1. Sb4Se3Te3 (space group Cm), 2D sheet, 2 layers thick: r2SCAN+rVV10 theoretical band gap 0.44 eV [measured: bulk Sb2Se1.5Te1.5 (alloy): optical gap = 0.09 eV (optical properties)]
2. alpha-cristobalite-like carbon dioxide(001) (space group P41212), 7.0-Å-thick slab: DFT-PBEsol theoretical band gap 5.37 eV
3. PtCo3Al4 intermetallic (space group P4/mmm): DFT-PBE theoretical band gap 0.00 eV
4. YSeH(11-20) (space group P-6m2), 9.5-Å-thick slab: HSE06@PBE theoretical band gap 2.52 eV
5. lithium hexafluorohafnate (Li2HfF6) (space group P-31m): HSE06@PBE theoretical band gap 10.25 eV
6. chalcopyrite silver gallium telluride: PBE+D3 theoretical band gap 0.25 eV [measured: band gap = 1.36 eV]
7. GaAlO3 (gallium aluminum oxide) (space group R-3), (11-20) surface plane, 4.9-Å-thick slab: PBE0@PBE theoretical band gap 4.42 eV [measured: GaAlO3 (alloy, R-3c): band gap = 6.45 eV (film, XPS energy-loss onset)]
8. lithium calcium silicate (Li2CaSiO4) (space group I-42m): DFT-PBEsol theoretical band gap 5.36 eV
9. AlSe (space group C2/m): HSE06@PBE theoretical band gap 1.92 eV
10. CdHg4Se5 (cadmium mercury selenide) (space group I-4m2), (100) surface plane, 8.9-Å-thick slab: AM05 theoretical band gap 0.91 eV
11. germanium telluride (GeTe), (100)-oriented film, ≈12 Å thick, Ge → Cd substitution at the outermost Ge sites: rev-vdW-DF2 theoretical band gap 0.00 eV
12. rhombohedral molybdenum disulfide, 2D sheet, 3 layers thick: HSE06@PBE theoretical band gap 1.51 eV